First-principles data

In2MgP2 [No. 194] by MS0 => calculated energy gap 0.00 eV
YHfN2 [R-3m], (11-20) surface, 4.9 Å film by r2SCAN => calculated energy gap 0.00 eV
NbTa2Sc3C6, slab cut parallel to the (010) plane, about 14 Å thick ({11-20} on the underlying hexagonal axes) by LDA => calculated energy gap 0.00 eV
monoclinic SnCsCl3(001) surface [No. 14], 23.0 Å film by mBEEF => calculated energy gap 3.05 eV [measured: SnCsCl3 (P21/c): optical gap = 3.33 eV (at room temperature, by UV-visible absorption spectroscopy, on a powder)]